## ordered SnS1.5Se0.5 (space group C2/m), -1% biaxial strain in the (001) plane
CHGNet 0.3.0+D3(BJ) (machine-learned potential) results
volume: 22.8 Å3/atom

## tantalum titanium manganese boride (TaTiMn4B2) (space group Amm2)
SOGGA results
magnetic moment per atom: 0.13 Bohr magnetons per atom

## calcium tin selenide (CaSn4Se5) (space group R-3m), +1.2% shear strain between [0001] and [11-20]
DFT-PBEsol results
strain energy per atom: 0.575 meV/atom
shear stress component: 0.581 GPa

## In2Al2NAs3 (space group Cmmm)
hybrid DFT (HSE06) results
mean density of states in a window of roughly ±0.2 eV centred on EF: 0.250 states/eV per atom

## CdSb4Te7 (space group P-3m1)
r²SCAN+rVV10 results
remark: doubtful: the gap is so narrow that the bands may be inverted
electron effective mass m*: 0.16 m_0

## rhombohedral lanthanum iron oxide (space group R-3c), -1% uniaxial strain along [11-20]
DFT (LDA) results
mean density of states in a window of roughly ±0.2 eV centred on EF: 0.473 states/eV per atom
DOS spin polarization near EF: -50.02 %
highest spin magnetic moment among all atomic sites: 3.480 μB
measured: unstrained LaFeO3 (orthorhombic perovskite, Pnma): ordered moment = 4.6 μB (for Fe)

## cubic CsPbBr3 (space group Pm-3m)
DFT-PBEsol results
calculated Eg (direct): 1.435 eV

## VCd3 (space group Pm-3m)
BEEF-vdW results
remark: not the ground state
calculated energy band gap: 0.00 eV